Computed values

1. YTiTa2O8 in I-4: mBJ largest spin moment on one atom 0.903 μB
2. lead ruthenium bismuth oxide (Pb₂RuBiO₆) in Fm3̄m, same cell size and shape as Ba₂RuBiO₆: MVS largest spin moment on one atom 2.203 μB
3. rubidium potassium manganese fluoride (RbKMnF₆) in F4̄3m, ↑↑↓↓: WC largest spin moment on one atom 2.374 μB, energy relative to the parallel start -0.678 meV per Mn atom
4. cesium osmium bromide (CsOsBr₆) in R3̄m, under an applied pressure of 4 GPa: r²SCAN largest spin moment on one atom 2.011 μB
5. calcium titanium chloride (CaTiCl₅) in C2/c: LDA largest spin moment on one atom 0.877 μB
6. strontium chromium iron oxide (Sr₄CrFeO₆) in C2/m, +1.6% axial strain along [001] at fixed cross-section: r²SCAN largest spin moment on one atom 3.511 μB, energy relative to the unstrained cell 1.761 meV/atom, uniaxial stress, positive in tension 2.605 GPa
7. magnesium chromium tantalum nitride (Mg₂CrTaN₄) in P2/m, +1.5% axial strain along [100] at fixed cross-section: GGA-PBEsol largest spin moment on one atom 2.444 μB, energy relative to the unstrained cell 2.865 meV/atom, uniaxial stress, positive in tension 6.414 GPa
8. barium titanium gallium oxide (BaTi₂GaO₆) in Cm: MS-PBEl largest spin moment on one atom 0.776 μB
9. double perovskite Ba₂MnMoO₆: WC largest spin moment on one atom 3.989 μB; vs measured: ordered moment = 4.04 μB (cubic rock-salt-ordered double perovskite, powder, for Mn, neutron diffraction)
10. KCdCrBr6 in P312, +1% biaxial strain in the (0001) plane: HSE largest spin moment on one atom 3.061 μB, energy relative to the unstrained cell 0.680 meV/atom, mean in-plane stress, positive in tension 0.402 GPa
11. barium silver chromium telluride (BaAgCrTe₃) in P2₁/m, AFM stacking of FM (010) layers: r²SCAN largest spin moment on one atom 3.341 μB, energy relative to the ferromagnetic start 32.14 meV per Cr atom
12. MnCr2O8 in P-3, spins 120° spiral: rev-vdW-DF2 largest spin moment on one atom 2.477 μB, energy relative to the parallel start 4.048 meV per Mn atom
13. Ag2CoGeSe4 in Pmn21, spins 90° spiral: HSE largest spin moment on one atom 2.393 μB
14. BaSrLuFeO6 in F-43m: PBEsol+U largest spin moment on one atom 2.680 μB
15. Ba₄O₁₂RuSn₂Zr in R3̄m: HSE largest spin moment on one atom 1.559 μB
16. MnTiF6 in P-1, -3% biaxial strain in the (010) plane, other dimensions held: HSE largest spin moment on one atom 4.400 μB